First-principles data

crystal; space group; system; measured; method; mean atomic volume [Å3/atom]
BiSbSeTe2; Cm; -; -; PBE+D3(BJ); 30.0
Ba2SrTi2SnO9; Cmmm; -; -; GGA-PBE; 13.3
hexagonal ZrSiC₂; P6₃mc; -; -; GGA-PBE; 13.4
NaLi7O4; R-3m; -; -; GGA-PBE; 13.0
In4GaP5; Imm2; -1.5% uniaxial strain along [001]; -; GGA-PBE; 25.3
Mg2ZnO3; P-3m1; -1% biaxial strain in the (0001) plane; -; LDA; 9.0
tetragonal Hf₄Zr₃C₃N₄; I4mm; -; -; GGA-PBE; 12.3
orthorhombic SrCl₂ (strontium chloride); Pnnm; -; SrCl2 (Fm-3m): volume 28.23 Å³/atom (diffraction); r²SCAN; 32.8
tetragonal ordered Cd₀.₅Mg₀.₅Te; P-4m2; -; -; GGA-PBEsol; 33.8
LuVS4; I41/amd; -3% uniaxial strain along [110]; -; r²SCAN; 23.0
tetragonal AlNbCo₆; P4/mmm; -; -; SevenNet-l3i5 (machine-learned potential); 11.8
Ga4Al4P3As5; Pm; -; -; MACE-MPA-0 (machine-learned potential); 22.6
CuAu-type In₀.₅Ga₀.₅P; -; +2% biaxial strain in the (001) plane; -; GGA-PBE; 24.0
rhombohedral Hf₅CN₄; R-3m; -0.75% uniaxial strain along [1-100]; -; GGA-PBE; 11.8
tetragonal Pb₄SnS₃Te₂; I4mm; -; -; SevenNet-l3i5 (machine-learned potential); 30.3
tetragonal MgLa₂GeO₆; P4/mmm; -; -; r²SCAN; 11.6
tetragonal ScCu₂; I4/mmm; -0.8% biaxial strain in the (001) plane; -; PET-MAD-S 1.6 (machine-learned potential); 14.8
orthorhombic Ba₂SnTiO₆; Amm2; -; -; r²SCAN; 13.7
CsCl-type ZnY; -; -; volume 22.90 Å³/atom (diffraction); WC; 21.9
orthorhombic ZrTaTi₂Si₄; Pmmm; -; -; LDA; 15.1
W; Im-3m; -; volume 15.85 Å³/atom (298 K, diffraction); vdW-DF-cx; 15.7
tetragonal SrFe₂TiO₆; P4/mmm; -; -; CHGNet 0.3.0 (machine-learned potential); 11.2
hexagonal CaCdAsI; P-6m2; -; -; MACE-MPA-0 (machine-learned potential); 34.5
NaYbS2; R-3m; -; volume 22.07 Å³/atom (diffraction); GGA-PBEsol; 21.3